DFT results

AM05 predicts that rock salt AgF in Fm-3m, #225 has an atomic volume of 14.9 Å3/atom. Experiment gives it a volume of 14.89 Å³/atom (diffraction). PBE0 predicts that PbTiO3 in Amm2, #38 (+1% (001) biaxial strain) has a calculated electronic band gap of 4.16 eV. GGA-PBEsol predicts that NbTaAg2 in Imm2 (at 3 GPa) has an a-axis length of 2.821 angstrom, a unit cell dimension b of 5.019 angstrom, a cell length c of 9.653 angstrom, a D_calc of 11.90 g cm⁻³, a mean nearest-neighbor separation of 2.747 angstrom and a Nb-site bond length averaged over the 10 nearest neighbours of 2.839 angstrom. r²SCAN gives GaAl in C2/m (+3% biaxial strain in the (001) plane, other dimensions held) a calculated electronic band gap of 0.00 eV. LDA gives Au8O3S in P-42m, #111 (+1.6% (001) biaxial strain) a reciprocal of the direction-averaged inverse hole effective mass of 0.670 m_e. WC predicts that ordered Hf0.75Zr0.25O2 in Amm2, #38 has a calculated electronic band gap of 4.27 eV. GGA-PBE gives rock salt TaC in Fm-3m, #225 a density of states N(E) averaged over approximately EF ± 0.2 eV of 0.322 states/eV per atom, an average Fermi velocity of 9.402 10⁵ m/s, a polycrystalline shear modulus in the Voigt-Reuss-Hill approximation of 226.8 GPa, an E_Hill of 553.0 GPa, an elastic stiffness c11 of 738.6 GPa and an elastic stiffness c12 of 123.0 GPa. In experiments on it, the shear modulus is 220 GPa (B1, 300 K), the Young's modulus is 560 GPa, the C11 is 595 GPa (B1, single crystal, ultrasonics) and the C12 is 150 GPa (B1, single crystal, neutron data). HSE06@PBE predicts that YAl7N8 in P4/mmm, #123 has a calculated minimum vertical band gap of 1.675 eV. r2SCAN+rVV10 predicts that Ga2AlB3N6 in R3, #146 has an effective mass of electrons of 0.55 m_e. GGA-PBEsol predicts that a free-standing 2D crystal of ZrSnS4 has a mean 2D Young's modulus of 60.06 N/m. GGA-PBE gives NaAgClBr in R3m, #160 an effective mass of electrons of 0.31 m_e. GGA-PBE gives ordered GaTe0.25Se0.75 in P3m1, #156 a reciprocal of the direction-averaged inverse hole effective mass of 0.149 m_e. GGA-PBE predicts that Pb2ScNbO6 in Amm2, #38 has a reciprocal of the direction-averaged inverse hole effective mass of 0.593 m_e. PW91 gives CsCl-type HfRu a density of states N(E) averaged over approximately EF ± 0.2 eV of 0.224 states/eV per atom. LAK gives NaFe4BiO8 in R3m (remark: not the ground state) a net spin moment of 1.42 μ_B/atom. MACE-MPA-0+D3(BJ) (machine-learned potential) gives MgCd2ZnSe4 in Cm, #8 (remark: without LO-TO splitting) an ω_max(Γ) of 277 cm⁻¹.